Simulation summary

When orthorhombic Cu2HgSe2Te2Zr (space group #42) ((100)-plane biaxial strain: +2%) is calculated with DFT-HSE06, the calculated minimum vertical band gap is 1.252 eV, the strain energy per atom is 5.249 meV/atom and the mean in-plane stress σ∥ (positive = tensile) is 1.514 GPa. When chalcopyrite zinc tin arsenide (2 GPa) is calculated with DFT-r2SCAN, the length of lattice vector a is 5.805 Å, the unit-cell parameter c is 11.65 Å, the ρ is 5.647 g cm⁻³, the mean nearest-neighbour (NN) spacing is 2.479 Å and the ⟨d⟩ from the Sn site to its 4 NNs is 2.601 Å. Experiment gives ZnSnAs2 (I-42d) at ambient pressure a = 5.851, c = 11.703 Å (experimental value quoted from earlier work) and a density of 5.53 g/cm³ (298 K, pycnometry). When cubic SrY2O4 (strontium yttrium oxide) (space group #227) is calculated with DFT-HSE06, the calculated band gap is 5.30 eV. Experimentally, SrY2O4 (Pnma) has a band gap of 6.1 eV (vacuum-ultraviolet reflectance). We ran LDA (VWN)+SOC on cubic AuMgZnZr (space group #216) (constrained to the MgZrAuAg lattice) and found that its density of electronic states g(E) within roughly 0.2 eV on either side of the Fermi level is 0.424 states/eV per atom and its average vF is 5.519 10⁵ m/s. When MgSnGe2O6 (space group R3) is calculated with DFT-HSE06 (remark: doubtful: it includes the strain energy of another functional's geometry), the enthalpy of formation is -1.75 eV per atom. We ran PET-OMat-S (machine-learned potential) on monoclinic Ca3La3Pd2PtRh3 (space group #5) and found that its K0 is 62 GPa. We ran r2SCAN+SOC on trigonal La3S2Te (space group #164) and found that its enthalpy of formation is -2.23 eV per atom. We ran DFT-r2SCAN on monoclinic Ca3WO6 (tricalcium tungstate) (space group #14) ((100)-plane biaxial strain: -1.2%) and found that its strain energy per atom is 2.885 meV/atom and its mean in-plane stress σ∥ (positive = tensile) is -3.039 GPa. We ran DFT-PBEsol on monoclinic Al2Na2OSe3 (space group #5) and found that its harmonic mean of the directional hole effective masses is 1.131 mₑ, its shear modulus (VRH average) is 13.82 GPa, its polycrystalline Young's modulus (Hill) is 36.54 GPa, its isotropic Poisson ratio (VRH) is 0.322 and its longitudinal wave velocity of the polycrystalline aggregate is 3.955 km/s. When tetragonal FePdPt2 (space group #123) (+1.5% uniaxial deformation along [110], cell otherwise fixed) is calculated with DFT (LDA) (remark: doubtful), the degree of spin polarisation around EF is -47.03 %. When orthorhombic GeSeSnTe (space group #26) is calculated with HSEsol, the calculated band gap is 0.87 eV. We ran DFT-HSE06 on InGa2P2Sb (space group Imm2) (-0.75% uniaxial strain along [010]) and found that its cell volume per atom is 24.7 A^3/atom. We ran DFT-PBEsol on Nb2WTiC4 (space group Cm) (remark: doubtful) and found that its dimensionless electron–phonon coupling λel-ph is 2.059 and its electron mean free path λ (300 K) is 0.800 nm. We ran rVV10 on Sn3PtS4Se2Te2 (space group Cm) and found that its enthalpy of formation is -0.34 eV per atom. We ran vdW-DF-C09 on Ti5Ru3 (space group P4/mmm) and found that its cell volume per atom is 14.7 A^3/atom. When AgCd2AlTe4 (space group I-42m) (-1.5% biaxial strain in the (001) plane) is calculated with DFT-r2SCAN, the minimum optical phonon frequency ω_min at the Γ point (imaginary modes negative) is 32.48 cm^-1. When trigonal Au2Cu9Pt (space group #164) is calculated with WC, the cell volume per atom is 12.7 A^3/atom. We ran DFT-PBEsol on rhombohedral S2Se2TeZn5 (space group #160) and found that its enthalpy of formation is -0.64 eV per atom. We ran DFT-HSE06 on tetragonal HfNb3 (space group #123) (remark: without LO-TO splitting) and found that its highest-frequency Γ mode without LO–TO splitting is 183 cm^-1. When tetragonal Ba2BiSn (space group #123) is calculated with r2SCAN+SOC, the calculated band gap is 0.00 eV. When trigonal AuNiPb2 (space group #164) is calculated with DFT (LDA), the density of electronic states g(E) within roughly 0.2 eV on either side of the Fermi level is 0.556 states/eV per atom and the average vF is 6.833 10⁵ m/s. When orthorhombic AlAsInP (space group #59) is calculated with PET-OMAD-S (machine-learned potential), the cell volume per atom is 19.2 A^3/atom. When FeCuC5N6O (space group I4mm) is calculated with PBEsol+U, the largest on-site spin moment is 0.743 μB. When orthorhombic BiCdGeP (space group #24) is calculated with DFT-PBEsol, the shear modulus (VRH average) is 19.29 GPa, the polycrystalline Young's modulus (Hill) is 51.26 GPa, the isotropic Poisson ratio (VRH) is 0.329, the longitudinal wave velocity of the polycrystalline aggregate is 3.424 km/s, the transverse acoustic velocity vT in polycrystalline form is 1.728 km/s and the θD from elastic constants is 191.5 K.